Within PBE, Co3NiCu2 (Cm, No. 8) (+2% uniaxial strain along [010], other dimensions held) is found to have a density of states within about 0.2 eV of the Fermi energy of 1.017 states/eV per atom, a spin polarisation of the electronic states near the Fermi level of -66.50 %, a maximum site-projected spin moment of 1.696 μ_B, a total energy per atom referenced to zero strain of 3.956 meV per atom and a stress along the uniaxial loading direction (positive for tension) of 5.686 GPa. Within MACE-MPA-0 (machine-learned potential), Ni2GeSi (P21) (remark: without LO-TO splitting) is found to have an ω_max(Γ) of 339 cm-1. Pb2ZrHfO6 (R3m) was studied in MACE-MPA-0 (machine-learned potential), where its Hill shear modulus equals 57.28 GPa, its E_VRH equals 149.3 GPa and its relative total energy (P4/mmm phase taken as zero) equals -42.62 meV per atom. Within PET-OMAD-S+D3(BJ) (machine-learned potential), Ga8Te3Se3S2 (Pm, No. 6) is found to have a frequency of the lowest Γ-point optical mode (negative values denote imaginary frequencies) of 24.32 cm-1. MgH4ZnO4 (P2/m, No. 10) was studied in PBE+D3(BJ), where its me* equals 0.38 m_0. Sn2BiTaO6 (R-3) was studied in LDA, where its hole effective mass (harmonic mean over directions) equals 0.564 m_0. HfPtS4 (P2/m, No. 10) (+3% biaxial strain in the (100) plane, other dimensions held) was studied in r²SCAN+D3(BJ), where its total energy per atom referenced to zero strain equals 18.83 meV per atom and its avg. in-plane stress (+ = tension) equals 4.630 GPa. Within PBEsol, Sr2TiMnO6 (P4/mmm, No. 123) (-1% uniaxial strain along [100]) (remark: not the ground state) is found to have a theoretical energy gap of 0.00 eV. Within PET-MAD-S 1.6 (machine-learned potential), InGaAlSb3 (P3m1, No. 156) is found to have an E_form of -0.22 eV per atom. Co2PtPdNi4 (Pmmm, No. 47) was studied in MACE-MPA-0 (machine-learned potential), where its volume equals 12.2 Å3/atom. Ge2SiN4 (R3m, No. 160) (+3% biaxial strain in the (11-20) plane) was studied in PBEsol, where its me* equals 0.39 m_0. Within LAK, K3MoI6 (Fm-3m, No. 225) (on the lattice of K3MoBr6) is found to have a hole effective mass (harmonic mean over directions) of 1.654 m_0 and a maximum site-projected spin moment of 2.440 μ_B. titanium nitride (TiN) (I4/mmm, No. 139) (at 10 GPa) was studied in r2SCAN, where its density of states within about 0.4 eV of the Fermi energy equals 0.374 states/eV per atom. Within SevenNet-l3i5 (machine-learned potential), MnFePd6 (P4/mmm, No. 123) is found to have an E_form of -0.11 eV per atom. Within PBE, PbZnSTe (Pmmn, No. 59) is found to have a volume of 26.4 Å3/atom. Within PBE, Sr2TaSnO6 (P4/mmm, No. 123) (remark: doubtful) is found to have a density of states within about 0.2 eV of the Fermi energy of 0.110 states/eV per atom. antimony (Sb) (Pm-3m, No. 221) (at 3 GPa) was studied in PBEsol, where its volume equals 27.5 Å3/atom. In experiments on Sb (Pm-3m) at ambient pressure, the volume is 31.55 Å³/atom (diffraction). Within MACE-MPA-0+D3(BJ) (machine-learned potential), HfZr3O8 (P1) (+3% uniaxial strain along [001], other dimensions held) is found to have a total energy per atom referenced to zero strain of 9.049 meV per atom and a stress along the uniaxial loading direction (positive for tension) of 8.208 GPa. TaFe2B4 (Immm, No. 71) was studied in PBE, where its density of states within about 0.2 eV of the Fermi energy equals 0.507 states/eV per atom, its spin polarisation of the electronic states near the Fermi level equals -56.70 % and its maximum site-projected spin moment equals 1.090 μ_B. A sheet of ordered SiAs0.5P0.5 (-1% biaxial strain in its plane) was studied in AM05, where its E_vac − E_CBM equals 3.60 eV. HfTiN2 (Pmmn) was studied in PBEsol, where its cell parameter a equals 3.094 Å, its b equals 4.372 Å, its unit cell dimension c equals 6.159 Å, its density ρ equals 10.14 g/cm^3, its mean nearest-neighbor separation equals 2.149 Å and its d_min(Ti–first shell) equals 2.118 Å. CoWP (Pnma, No. 62) (+3% shear strain between [100] and [010]) was studied in PBE, where its total energy per atom referenced to zero strain equals 4.995 meV per atom and its shear stress τ equals 4.312 GPa. InGa3Te2Se2 (P3m1, No. 156) (-2.4% biaxial strain in the (0001) plane) was studied in SevenNet-0+D3(BJ) (machine-learned potential) (remark: without LO-TO splitting), where its ω_max(Γ) equals 275 cm-1. Within PBEsol, cubic double perovskite strontium gallium tantalate (+1% biaxial strain in the (110) plane) is found to have a density ρ of 6.975 g/cm^3, a mean nearest-neighbor separation of 2.135 Å, a d_min(Ta–first shell) of 1.978 Å, a longest center-to-vertex distance in the Ta coordination polyhedron of 1.986 Å and an out-of-plane strain ε⊥ for the (110) orientation of -0.700 %. Within rVV10, amakinite (H2FeO2) is found to have a total magnetic moment per atom of 0.80 μB per atom. Within PBEsol, germanium diselenide (GeSe2) (P-3m1, No. 164) is found to have a density of states within about 0.2 eV of the Fermi energy of 0.303 states/eV per atom and an average vF of 3.403 10⁵ m/s. Y2InN3 (P-3m1) (at 10 GPa) was studied in PBE+D3(BJ)-ATM (remark: without LO-TO splitting), where its ω_max(Γ) equals 596 cm-1. Within PBE0, lithium tetrabromogallate (LiGaBr4) (Cmmm, No. 65) is found to have a theoretical energy gap of 2.98 eV. Within PBEsol, NdAl2BO6 (R32, No. 155) (remark: not the ground state) is found to have an E_form of -2.64 eV per atom. Within RPBE+D3, GaBP2 (P-4m2, No. 115) is found to have a frequency of the lowest Γ-point optical mode (negative values denote imaginary frequencies) of 166.9 cm-1. A sheet of FeI2 (-2.4% biaxial strain in its plane) was studied in RPBE, where its density of states within about 0.2 eV of the Fermi energy equals 1.290 states/eV per atom, its spin polarisation of the electronic states near the Fermi level equals -99.99 % and its maximum site-projected spin moment equals 3.300 μ_B. CoNiSi4 (R-3m, No. 166) was studied in PBE, where its density of states within about 0.2 eV of the Fermi energy equals 0.190 states/eV per atom.